Simulation summary

intermetallic NiPd6Sn (P4/mmm, tetragonal) by DFT (PBEsol) → V/N 14.7 Å³/atom
TiPd3Si3 (Immm) by r2SCAN meta-GGA → V/N 14.6 Å³/atom
Pt4Si (platinum silicide) (P63/mmc, hexagonal) by r2SCAN meta-GGA → V/N 15.0 Å³/atom
LiMn2Si4B24 (P1) by r2SCAN meta-GGA → V/N 9.1 Å³/atom
ordered In0.6Al0.4N (P21, monoclinic) by r2SCAN meta-GGA → V/N 13.2 Å³/atom
Cu2SiO5 (P21, monoclinic) by r2SCAN meta-GGA → V/N 11.6 Å³/atom
intermetallic Ti2CuSn (P4/mmm, tetragonal) by r2SCAN meta-GGA → V/N 16.7 Å³/atom
BaSiN2 (Cmce) by r2SCAN meta-GGA → V/N 15.2 Å³/atom; vs experiment: volume 15.09 Å³/atom (150 K, diffraction)
CoAl3O6 (cobalt aluminum oxide) (R-3, rhombohedral) by r2SCAN meta-GGA → V/N 8.5 Å³/atom
VSb2Se7 (P-1, triclinic) by r2SCAN+rVV10 → V/N 29.1 Å³/atom
PtHfIrO6 (Pca21) by r2SCAN meta-GGA → V/N 11.2 Å³/atom
ZnNbN (zinc niobium nitride) (P3m1, trigonal) by r2SCAN meta-GGA → V/N 12.8 Å³/atom
intermetallic Cr3Mn2 (I4/mmm, tetragonal) by r2SCAN+rVV10 → V/N 13.7 Å³/atom
LiAt (F-43m) by r2SCAN+rVV10 → V/N 35.3 Å³/atom
BeV4O9 (beryllium vanadium oxide) (P4/n, tetragonal) by r2SCANh → V/N 11.1 Å³/atom
AgSnF6 (silver tin fluoride) (P-1, triclinic) by r2SCAN meta-GGA → V/N 14.5 Å³/atom; vs experiment: volume 14.73 Å³/atom (diffraction)
Ba2HfNbTe6 (barium hafnium niobium telluride) (P4/mmm, tetragonal) by r2SCAN meta-GGA → V/N 34.9 Å³/atom
Y3CuAs2O2 (P21/c) by r2SCAN+rVV10 → V/N 17.9 Å³/atom
RuTa2O7 (C2/c) by r2SCAN+rVV10 → V/N 11.4 Å³/atom
γ-phosphorus(V) nitride by r2SCAN meta-GGA → V/N 9.4 Å³/atom; vs experiment: volume 9.25 Å³/atom (diffraction)
Mn4Si7 (manganese silicide) (P-4c2, tetragonal), no spin by r2SCAN meta-GGA → V/N 12.1 Å³/atom; vs experiment: Mn4Si7 (P-4c2): volume 12.16 Å³/atom (diffraction)
iron platinum (FePt) (Imma, orthorhombic) by r2SCAN meta-GGA → V/N 13.9 Å³/atom; vs experiment: FePt (P4/mmm): volume 13.70 Å³/atom (diffraction)
Cs4Pb4B4Se13 (P1), no spin by r2SCAN+rVV10 → V/N 32.3 Å³/atom
Lu2SnO4 (lutetium tin oxide) (P212121, orthorhombic) by r2SCAN+rVV10 → V/N 14.3 Å³/atom
rubidium niobate (RbNbO3) (R-3c, rhombohedral) by r2SCAN meta-GGA → V/N 16.3 Å³/atom; vs experiment: RbNbO3 (P-1): volume 17.27 Å³/atom (diffraction)
Sc2S5 (P-1) by r2SCAN+rVV10 → V/N 22.0 Å³/atom
LaMnFeCrN4 (I-4, tetragonal) by r2SCAN meta-GGA → V/N 12.2 Å³/atom
LaYSnSe5 (lanthanum yttrium tin selenide) (Pbam, orthorhombic), no spin by r2SCAN+rVV10 → V/N 24.7 Å³/atom
KV3Te3 (potassium vanadium telluride) (P-1, triclinic) by r2SCAN+rVV10 → V/N 25.9 Å³/atom
MgAlPO (P2, monoclinic) by r2SCAN+rVV10 → V/N 15.2 Å³/atom
Sr2InAlO5 (strontium indium aluminum oxide) (P21/c, monoclinic) by r2SCAN meta-GGA → V/N 14.1 Å³/atom
Au7Sn2C (gold tin carbide) (P-1, triclinic) by r2SCAN meta-GGA → V/N 19.5 Å³/atom